ZB gallium arsenide
functional: PBEsol
unit cell dimension a: 5.662 Å
mean nearest-neighbour (NN) spacing: 2.452 Å
mean interatomic distance between arsenic and its 4 nearest neighbouring atoms: 2.452 Å
experiment: a = 5.65 Å (unstrained)

ordered MoS₀.₅Te₁.₅ (space group Imm2), Bi_Te (site 3 of 3), 16.7% Bi
functional: r2SCAN+rVV10
unit cell dimension a: 3.400 Å
b: 28.90 Å
cell length c: 5.920 Å
average nearest-neighbor distance at the 3-coordinate dopant site: 2.899 Å
volume change per atom: 0.609 %

ordered Si₁.₅Ge₀.₅C (space group P2₁), Bi_Ge, 1 in 4
functional: r2SCAN
substitutional energy: 2.45 eV

TiSSe (space group P3m1), ultrathin sheet, 4 layers
functional: LDA
cleavage energy Ecl: 0.37 J/m^2

Hg-Sn compound HgSn₃ (space group P6₃/mmc)
functional: PBEsol
unit cell dimension a: 6.553 Å
cell length c: 5.496 Å
density: 9.046 g/cm^3
mean nearest-neighbour (NN) spacing: 3.269 Å
smallest interatomic separation: 3.266 Å

ordered YTa₀.₅Nb₀.₅O₄ (space group P2)
functional: LAK
harmonic average of the effective mass of holes over crystal directions: 1.847 m0

Al-Cu compound Al₂Cu (space group P3̄m1), (112̄0) face, 7.1 Å film
functional: r2SCAN
WF: 4.32 eV

GeO2 (space group R32)
functional: PBE
V/N: 19.6 Å³/atom
experiment: GeO2 (P42/mnm): volume = 9.26 Å³/atom (diffraction)

TiMoS2Se2 (space group P3m1), neutral S-on-Se antisite (next to 3 Ti), 24-atom cell, from the pure elements
functional: LDA
remark: doubtful: it includes the strain energy of another functional's geometry
ΔEf: -0.47 eV

ordered Hf₀.₅Ti₀.₅GeTe₄, ultrathin sheet
functional: PBE
unit cell dimension a: 3.972 Å
b: 11.00 Å
mean nearest-neighbour (NN) spacing: 2.741 Å
separation of the outermost nuclei along the surface normal: 7.316 Å
mean interatomic distance between germanium and its 4 nearest neighbouring atoms: 2.737 Å

HfSn3O8 (space group C2/m), neutral Sn vacancy (site 1 of 2), 36-atom cell
functional: PBEsol
net magnetic moment of the simulation cell (spin only): 3.925 μB
maximum site-projected spin moment: 0.417 μB

hexagonal molybdenum phosphide(112̄0), 11.3 Å film
functional: PBEsol
remark: doubtful: it includes the strain energy of another functional's geometry
surface energy σ: 2.69 J/m^2